Simulation summary

With r2SCAN, we obtain for chalcopyrite AGSe a volume per atom of 24.9 A^3/atom. Measurements on AgGaSe2 (I-42d) find a volume of 24.26 Å³/atom (diffraction). Calculations on a neutral nickel vacancy defect (v_Ni) in Ni4PdPt [F-43m] (24-atom simulation cell, with respect to the elemental phases) with PBEsol yield an E_f of 0.74 eV. Calculations on Sr2LaTe3 [P-3m1] with PET-MAD-S 1.6 (machine-learned potential) yield a bulk modulus K of 38 GPa. With r2SCAN, we obtain for Ag substituting for Pd (15-fold site) in V3Pd4 [Cmmm] (1 in 16) an energy of substitution of 0.50 eV. Calculations on a slab model of the (100) surface of Ag4Al3 (approx. thickness: 11 Å, orientation: {211} (parent cubic basis), substitution: Li for outermost Ag) with PBEsol yield a density of electronic states g(E) within roughly 0.2 eV on either side of the Fermi level of 0.311 states/eV per atom. With BLYP, we obtain for a slab model of the (010) surface of CoNi3Pt3 (film thickness ~7 Å, plane indexed on the ordered lattice, Ru replacing the outermost Pt atoms) a work function φ of 4.50 eV. Calculations on Ga substituting for B in Pd5Cu5B2 [F-43m] (1 in 4) with HSE06 (remark: doubtful: it includes the strain energy of another functional's geometry) yield an energy of substitution of -0.32 eV. Calculations on a sheet of H2CoO2 [P-3m1] (1 layer) with r2SCAN+rVV10 yield a density of electronic states g(E) within roughly 0.2 eV on either side of the Fermi level of 0.981 states/eV per atom, a spin polarisation in the vicinity of the Fermi level of -100 % and a maximum atom-resolved spin moment of 2.708 μ_B. Calculations on a copper-on-palladium substitution (Cu_Pd) (next to 4 Ag and 8 Pd) in AgAuPd6 [P4/mmm] (1 in every 24 substituted) with SevenNet-l3i5 (machine-learned potential) yield an energy of substitution of -0.22 eV. With rev-vdW-DF2, we obtain for the (001) surface of TaNb2 [I4/mmm] (4.9 Å film) a work function φ of 3.81 eV. Calculations on a tin-on-aluminum substitution (Sn_Al) (site 6 of 7) in Al7As2P5 [Cm] (1 in every 21 substituted) with HSE06 (remark: doubtful: it includes the strain energy of another functional's geometry) yield an energy of substitution of 2.50 eV. Calculations on the (110) surface plane of Heusler Cu2GaSc [Fm-3m] (t_film = 6.5 Å) with PBEsol yield a work function φ of 4.06 eV. With LDA, we obtain for a neutral oxygen vacancy defect (v_O) (site 1 of 9) in Al2O3 (aluminum oxide) [Pm] (30-atom simulation cell, Al-rich chemical potentials) (remark: doubtful: it includes the strain energy of another functional's geometry) an E_f of 1.45 eV. With PBEsol, we obtain for ZnCN2 (zinc cyanamide) [R-3m] a static dielectric constant of 16.3. With HLE17, we obtain for GaIn3S4 [Pm] a calculated widest band gap in the vicinity of the Fermi level of 2.077 eV and a calculated HOMO-LUMO energy gap ΔEHL of 2.077 eV. Calculations on an yttrium-on-hafnium substitution (Y_Hf) in Hf2Si (dihafnium silicide) [I4/mcm] (1 in every 16 substituted) with r2SCAN yield a unit-cell edge length a of 6.591 Å, a unit cell dimension c of 5.191 Å, a ⟨dNN⟩ (dopant site, 15-fold coordination) of 3.213 Å and an atomic volume change ΔΩ/Ω0 of 1.787 %.